wurtzite indium mononitride (space group P63mc) by PBE -> volume 16.1 Å³ per atom; vs lab value: volume = 15.39 Å³/atom (diffraction)
Lu2Si2O7 (space group C2/m) by PBE -> volume 12.9 Å³ per atom; vs lab value: volume = 12.51 Å³/atom (293 K, diffraction)
cubic CaTiO3 (space group Pm-3m) by LDA -> volume 11.1 Å³ per atom; vs lab value: CaTiO3 (Pnma): volume = 11.18 Å³/atom (diffraction)
Sn2AgLi (space group P-3m1), at 0.5 GPa by PBE -> volume 22.9 Å³ per atom
RuCo2Cu (space group Imm2), -4.5% uniaxial strain along [010] by SevenNet-0 (machine-learned potential) -> volume 11.9 Å³ per atom
NbWS3Se (space group P3m1) by GFN1-xTB (tight binding) -> volume 17.1 Å³ per atom
Cu2NF (space group P-4m2), +1.5% biaxial strain in the (001) plane by PBE -> volume 12.3 Å³ per atom
4H-zinc(II) sulfide (space group P63mc), -1.6% biaxial strain in the (0001) plane by Stillinger-Weber (force field) -> volume 19.5 Å³ per atom; vs lab value: unstrained ZnS (4-layer polytype, P63mc): volume = 19.81 Å³/atom (diffraction)
CdNb (space group Pmma) by CHGNet 0.3.0 (machine-learned potential) -> volume 19.3 Å³ per atom
vacancy-ordered double perovskite K2TiCl6 (space group Fm-3m), -1.6% uniaxial strain along [110] by PET-OMAD-S (machine-learned potential) -> volume 25.4 Å³ per atom; vs lab value: unstrained K2TiCl6 (Fm-3m): volume = 26.08 Å³/atom (diffraction)
fcc aluminium, -2.4% biaxial strain in the (110) plane by SevenNet-0 (machine-learned potential) -> volume 16.2 Å³ per atom; vs lab value: unstrained Al (Fm-3m): volume = 16.60 Å³/atom (diffraction)
SnGe3 (space group P3m1), +1% biaxial strain in the (11-20) plane by vdW-DF-cx -> volume 27.1 Å³ per atom
BAlAsSb (space group Pmm2) by PBE -> volume 21.2 Å³ per atom
RbAlF4 (space group P4/mbm) by PET-MAD-S 1.6 (machine-learned potential) -> volume 13.7 Å³ per atom; vs lab value: volume = 13.84 Å³/atom (diffraction)
tetragonal lead titanium oxide (space group P4mm) by r2SCAN+rVV10 (remark: doubtful: it relaxed to a cell whose proportions differ from the given one's by over 8%) -> volume 12.7 Å³ per atom; vs lab value: volume = 12.62 Å³/atom (298 K, diffraction)
CoIrSi4 (space group R-3m), at 16 GPa by SevenNet-l3i5 (machine-learned potential) -> volume 12.8 Å³ per atom
TiZr2HfN4 (space group Pmm2), +0.75% uniaxial strain along [100] by PET-MAD-S 1.6 (machine-learned potential) -> volume 11.5 Å³ per atom
Cs2MnS2 (space group Ibam) by r2SCAN -> volume 33.5 Å³ per atom; vs lab value: volume = 33.54 Å³/atom (diffraction)
PtFeSi4 (space group R-3m) by PET-OMat-S (machine-learned potential) -> volume 14.5 Å³ per atom
Al2GaScN4 (space group P-42m) by PET-OMat-S (machine-learned potential) -> volume 11.9 Å³ per atom
NiAsSe (space group Immm) by PET-OMat-S (machine-learned potential) (remark: doubtful: it relaxed to a cell whose proportions differ from the given one's by over 8%) -> volume 19.9 Å³ per atom; vs lab value: NiAsSe (P213): volume = 16.66 Å³/atom (diffraction)
CuHP2O6 (space group R32) by MACE-MPA-0 (machine-learned potential) -> volume 8.0 Å³ per atom
Si2CO6 (space group C2), at 5 GPa by PBEsol -> volume 9.8 Å³ per atom
Mo4S3Te5 (space group Pm), +1.5% biaxial strain in the (001) plane by PBE+D3(BJ) -> volume 21.9 Å³ per atom
Zn2STe (space group R3m) by TPSS -> volume 24.0 Å³ per atom
Sb2Te3 (space group R-3m) by LDA -> volume 30.6 Å³ per atom; vs lab value: volume = 31.24 Å³/atom (diffraction)
W2ZnCdO8 (space group P2) by PBE -> volume 12.3 Å³ per atom
Mg5Zn3O8 (space group R3m) by PET-OMAD-S+D3(BJ) (machine-learned potential) -> volume 9.3 Å³ per atom
gray selenium (Se) by PBE+D3(BJ) -> volume 24.4 Å³ per atom; vs lab value: volume = 27.10 Å³/atom (diffraction)
ZrAl2SrO6 (space group R32), at 16 GPa by rigid-ion Morse (force field) -> volume 9.7 Å³ per atom
rock-salt InSe (space group Fm-3m), at 1 GPa by PBE -> volume 25.4 Å³ per atom
AgCuPtSn (space group F-43m) by WC -> volume 16.2 Å³ per atom